Computed values

* Al2PAs (R-3m): PBEsol calculated minimum direct band gap 0.560 eV
* F6FeLi (R-3): LDA+U (remark: doubtful: it relaxed to a cell whose proportions differ from the given one's by over 8%) average volume per atom 9.7 Å³/atom
* InSiTe3 (P-31m): HSE06+D3 average volume per atom 31.4 Å³/atom
* Br5IInLaNa2 (P1): r2SCAN lowest ω_opt(Γ) (< 0 if imaginary) 34.75 cm-1, ⟨ε_∞⟩ 3.473, long-wavelength refractive index n_∞ averaged over polarisation directions 1.864
* As2Sn2Te5 (P-3m1), (0001)-plane biaxial strain: -2%: rVV10 E_strained − E_unstrained 5.645 meV atom⁻¹, avg. in-plane stress (+ = tension) -1.468 GPa
* Cu4Hg (I4/m): AM05 average volume per atom 13.1 Å³/atom
* HfN3NbTi (I4mm): r2SCAN average volume per atom 10.7 Å³/atom
* HfN3TiZr (C2): PBEsol average DOS within approximately ±0.4 eV of the Fermi level 0.386 states/eV per atom
* Ta7Zr (P4/mmm): HSE06 average DOS within approximately ±0.2 eV of the Fermi level 1.201 states/eV per atom
* NbV3Ni2 (Fmm2): PBEsol (remark: without LO-TO splitting) maximum zone-center phonon frequency (no LO-TO splitting) 388 cm-1
* Be3Hg2Se3Te2 (Cm): r2SCAN (remark: without LO-TO splitting) maximum zone-center phonon frequency (no LO-TO splitting) 505 cm-1
* CsRbLi2I4 (Imm2), -2% biaxial strain in the (100) plane: r2SCAN (remark: without LO-TO splitting) maximum zone-center phonon frequency (no LO-TO splitting) 327 cm-1
* BPSi2 (I-42d), at 8 GPa: PET-MAD-S 1.6 (machine-learned potential) average volume per atom 14.3 Å³/atom
* GaScInN3 (Imm2): mBEEF enthalpy of formation -0.59 eV per atom
* Ti2CrN (R-3m), on the lattice of Zr2CrN: HSE06 total magnetic moment per atom 1.17 Bohr magnetons per atom
* AsBeCs (P6_3/mmc): WC harmonic mean of the directional hole effective masses 0.324 m_0, polycrystalline shear modulus in the Voigt-Reuss-Hill approximation 29.08 GPa, VRH Young's modulus 70.01 GPa, relative energy E_rel (reference: C2/m structure) 92.14 meV atom⁻¹, Poisson's ratio (Voigt–Reuss–Hill average) 0.204
* S2SeTeZn4 (Amm2): PBEsol+D3(BJ) bulk modulus B 79 GPa
* AsMgPSi (I2_12_12_1): TASK calculated minimum direct band gap 2.134 eV
* Au3Ba8Cu (C2/m): PET-MAD-S 1.6 (machine-learned potential) transverse acoustic velocity v_T in polycrystalline form 1.321 km s⁻¹, Debye temperature from elastic constants 126.9 K
* AlPd2V (P4/mmm): mBEEF average DOS within approximately ±0.2 eV of the Fermi level 0.812 states/eV per atom, Fermi velocity averaged over the Fermi surface 3.406 10⁵ m/s
* Al4FeMn3 (P4/mmm): PBEsol average volume per atom 12.2 Å³/atom
* As4BaH4Sr3 (Imm2): r2SCAN average volume per atom 24.7 Å³/atom
* fcc Cu, uniaxially strained by +1% along [110]: PBEsol average volume per atom 11.4 Å³/atom [lab value: unstrained Cu (Fm-3m): volume 11.81 Å³/atom (diffraction)]
* LaFe2Si (R-3m): r2SCAN crystallographic density D_x 6.153 g/cm³, average nearest-neighbor distance 2.509 angstrom, lattice parameter along the a axis 4.101 angstrom, lattice constant c 15.49 angstrom, ⟨d_NN⟩ (Fe site, 6-fold coordination) 2.413 angstrom